formula  symmetry  system  theory  remark  result  lab value
TaWSe3Te  P3m1  -1.5% biaxial strain parallel to (0001)  r²SCAN+rVV10  -  lattice strain Δd/d_0 of the (0001) planes 0.552 %  -
B3N2As  I-4m2  -3.6% strain along [001], no Poisson relaxation  PET-OMAD-S (machine-learned potential)  -  total energy per atom referenced to zero strain 17.08 meV per atom; stress along the uniaxial loading direction (positive for tension) -18.44 GPa  -
WTaAl6  C2/m  -  r²SCAN  -  density 7.161 g/cm³; mean nearest-neighbor separation 2.689 angstrom; cell parameter a 9.194 angstrom; b-axis lattice constant 3.848 angstrom; lattice constant c 7.579 angstrom; angle between the a and c axes of the conventional cell 114.3 deg  -
Cu2InAlSe2S2  P1  -  TASK  -  conduction-band effective mass 0.22 mₑ  -
Nb5WC3  P3m1  -  MACE-MPA-0 (machine-learned potential)  -  Voigt–Reuss–Hill shear modulus 84.10 GPa; Hill-averaged Young's modulus 225.8 GPa; elastic stiffness constant C11 400.4 GPa; elastic stiffness constant C12 168.9 GPa; elastic stiffness constant C13 153.1 GPa; elastic stiffness constant C33 404.1 GPa  -
NbAs  I4_1md  +1.2% biaxial strain parallel to (100)  PET-MAD-S 1.6 (machine-learned potential)  -  volume per atom 17.8 A^3/atom  unstrained NbAs (I41md): volume = 17.39 Å³/atom (diffraction)
BaSrMg4  Imm2  lattice fixed to that of BaSrAl4  TM  -  electronic density of states near the Fermi level (within about 0.2 eV) 0.773 states/eV per atom  -
TiReSeTe3  P3m1  -  HSE  doubtful  magnetic moment per atom 0.02 μB/atom  -
KBeSb  P-6m2  -  HSEsol  without LO-TO splitting  highest Γ-point phonon frequency 522 cm⁻¹  -
GaAs  P4_2/mnm  under biaxial strain of +3.6% in the (001) plane, other dimensions fixed  Tersoff (force field)  -  total energy per atom referenced to zero strain 22.53 meV per atom; average in-plane normal stress (+ tensile, − compressive) 3.951 GPa  -
CaPdAs2O6  R3  -  HISS  doubtful: the cell may not be fully relaxed  theoretical energy band gap 3.13 eV  -
In2C3N6  C2/m  -  GW (G0W0 from r²SCAN)  -  theoretical energy band gap 2.52 eV  -
In2Al2P3As  R3m  -  MS0  -  theoretical lowest direct band-gap energy E_dir 1.473 eV  -
LaYSe3  Pnma  -  GGA-PBEsol  -  static k value 21.4  -
ScHf2B6  P6/mmm  -  HSE12s  -  electronic density of states near the Fermi level (within about 0.2 eV) 0.128 states/eV per atom  -
SnTaNbO6  Cm  under biaxial strain of +1% in the (001) plane, other dimensions fixed  HSE  doubtful: two programs disagree under PBEsol  maximum first-shell bond length around tin 3.040 angstrom  -
HfAu2In  Fm-3m  -  AM05  without LO-TO splitting  highest Γ-point phonon frequency 130 cm⁻¹  -
wurtzite-derived Zn2PN3  -  -1% biaxial strain parallel to (010)  GGA-PBEsol  -  static k value 10.6  -
GaBNP  P3m1  under biaxial strain of -4.5% in the (10-10) plane, other dimensions fixed  r²SCAN  -  mean nearest-neighbor separation 1.730 angstrom; smallest first-neighbour distance of phosphorus 1.920 angstrom; maximum first-shell bond length around phosphorus 1.947 angstrom  -
Ba3CoO6  C2/m  -  GGA-PBEsol  -  electronic density of states near the Fermi level (within about 0.2 eV) 0.615 states/eV per atom; degree of spin polarisation around E_F -98.11 %; largest local magnetic moment (spin contribution) 1.566 Bohr magnetons  -
RbPtF6  R-3m  -  GGA-PBEsol  -  bulk modulus B_0 16 GPa  -
Pb4SSe2Te  R3m  pressure: 1.5 GPa  DFT-LDA  -  theoretical energy band gap 0.29 eV  -
NbW5V2  I4/mmm  -  r²SCAN  -  density 14.99 g/cm³; mean nearest-neighbor separation 2.716 angstrom; cell parameter a 6.265 angstrom; lattice constant c 6.289 angstrom; average distance from the V site to its 8 nearest neighbors 2.716 angstrom  -
Ga4In2PSb5  P3m1  under biaxial strain of +2.4% in the (11-20) plane, other dimensions fixed  GGA-PBEsol  -  total energy per atom referenced to zero strain 12.16 meV per atom; average in-plane normal stress (+ tensile, − compressive) 2.644 GPa  -
VMn3Ga2C2  P3m1  -  r²SCAN  -  magnetic moment per atom 0.97 μB/atom  -
HfWTi2C4  R3m  lattice fixed to that of TaWTi2C4  r²SCAN  -  electronic density of states near the Fermi level (within about 0.2 eV) 0.225 states/eV per atom  -
VGaO2  R-3m  -  GGA-PBEsol  -  electronic density of states near the Fermi level (within about 0.2 eV) 0.639 states/eV per atom; mean Fermi velocity ⟨v_F⟩ 3.012 10⁵ m/s; Voigt–Reuss–Hill shear modulus 54.29 GPa; Hill-averaged Young's modulus 138.0 GPa; elastic stiffness constant C11 175.7 GPa; elastic stiffness constant C12 100.9 GPa  -
LaNiBi  F-43m  applied [001]–[110] shear of +3.6%  AM05  -  total energy per atom referenced to zero strain 2.822 meV per atom; τ 1.026 GPa  -
KLi2SbS4  I-42m  -  r²SCAN  -  cell parameter a 6.724 angstrom; lattice constant c 8.496 angstrom; density 2.619 g/cm³; mean nearest-neighbor separation 2.494 angstrom; smallest first-neighbour distance of antimony 2.343 angstrom; maximum first-shell bond length around antimony 2.343 angstrom  -
FeCd2Ag  P4/mmm  under biaxial strain of +3% in the (001) plane, other dimensions fixed  GGA-PBEsol  -  electronic density of states near the Fermi level (within about 0.2 eV) 0.603 states/eV per atom; mean Fermi velocity ⟨v_F⟩ 5.017 10⁵ m/s; degree of spin polarisation around E_F -45.69 %; largest local magnetic moment (spin contribution) 2.737 Bohr magnetons; total energy per atom referenced to zero strain 17.59 meV per atom; average in-plane normal stress (+ tensile, − compressive) 5.448 GPa  -
FeRh2In  P4/mmm  -  GGA-PBEsol  -  softest optical mode frequency at q = 0 (negative if unstable) 134.7 cm⁻¹  -
15R-SiC  -  -  SevenNet-l3i5 (machine-learned potential)  without LO-TO splitting  highest Γ-point phonon frequency 898 cm⁻¹  highest zone-centre phonon = 965 cm⁻¹ (15R, Raman)